2H epsilon-GaSe, 2D sheet, 4 layers thick by LDA → E_vac − E_VBM 5.40 eV [measured: GaSe (P-6m2): ionisation energy 5.4 eV (ultraviolet photoemission in ultrahigh vacuum)]